First-principles data

1. α-CaF2, biaxial ε∥ = -1.5%, (110) plane: DFT (r2SCAN) hole mass (harmonic mean over directions) 1.918 m_e, energy relative to the unstrained cell 3.032 meV/atom, mean in-plane stress, positive in tension -2.471 GPa
2. ZnS (space group P3m1): rVV10 volume 20.3 Å³ per atom; vs measured: ZnS (16-layer polytype, P63mc): volume = 19.78 Å³/atom (diffraction)